At the DFT-PBEsol level, Ga6AlAs6Sb in Cm (-0.8% biaxial strain in the (001) plane) shows an atomic volume of 24 Å³ per atom.
At the DFT-PBE level, TlSe-type thallium monosulfide shows an atomic volume of 28 Å³ per atom. Experimentally, it has a volume of 25.76 Å³/atom (diffraction).
According to DFT-r2SCAN, Au₃Cd in Fm3̄m, No. 225 has an atomic volume of 18 Å³ per atom. As measured, Au3Cd (P4/mmm) has a volume of 17.46 Å³/atom (diffraction).
According to DFT-PBEsol, K₂CrAgBr₆ in Fm3̄m, No. 225 has a net spin moment of 0.3 μB/atom.
At the r²SCAN+SOC level, alpha-magnesium antimonide (under uniaxial strain of +1.6% in the [0001] direction, other dimensions fixed) shows a theoretical band gap of 0.5 eV. Experiment gives unstrained Mg3Sb2 (α, P-3m1) a band gap of 0.82 eV (298 K).
At the SCAN level, PbZnTe₂ in P4̄m2, No. 115 shows an E_form of -0.3 eV atom⁻¹.
At the DFT-PBEsol level, wurtzite silicon carbide (biaxially strained by -0.75% in the (0001) plane) (remark: without LO-TO splitting) shows a highest phonon wavenumber at q = 0 (without LO–TO splitting) of 835 cm-1. In the lab, unstrained SiC (3-layer polytype, F-43m) shows a highest zone-centre phonon of 795 cm⁻¹ (Raman).
At the DFT-PBEsol level, RbKAu₆S₄ in Cm, No. 8 (remark: doubtful: it includes the strain energy of another functional's geometry) shows an E_form of -0.2 eV atom⁻¹.
According to PET-MAD-S 1.6 (machine-learned potential), Ag₂CuIn in P3m1, No. 156 (biaxially strained by -1.5% in the (0001) plane) has an E_strained − E_unstrained of 2.892 meV per atom and a mean biaxial stress (tension positive) of -1.800 GPa.
At the mBJ level, LiAuS₂ in Pnnm, No. 58 shows an electron effective mass m* of 0.84 m_0.
At the DFT-PBEsol level, Rb₂AgInCl₆ double perovskite (ε_biax = -1.5% in the (001) plane, all other strains zero) shows an electron effective mass m* of 0.26 m_0.
According to MACE-MPA-0 (machine-learned potential), Sc₂GaN₃ in Immm, No. 71 has a bulk modulus K of 196 GPa.
At the DFT-PBE level, CoAg in P6̄m2, No. 187 (uniaxial [112̄0] strain of -1%) shows a net spin moment of 0.9 μB/atom.
At the HSE06@PBE level, LaAlO₃ (lanthanum aluminate) in Imma, No. 74 (ε_biax = +3.6% in the (001) plane, all other strains zero) shows a theoretical minimum vertical band gap of 5.628 eV. In experiments on unstrained LaAlO3 (R-3c), the band gap is 5.6 eV (single crystal, optical measurement).
According to DFT (LDA), Hf₂Si₄C₅ in R3̄m, No. 166 (using the Ta₂Si₄C₅ cell parameters) has a theoretical band gap of 0.0 eV.
At the PBE+D3(BJ) level, an isolated sheet of Pt₂SSe₂Te shows a theoretical minimum vertical band gap of 0.759 eV.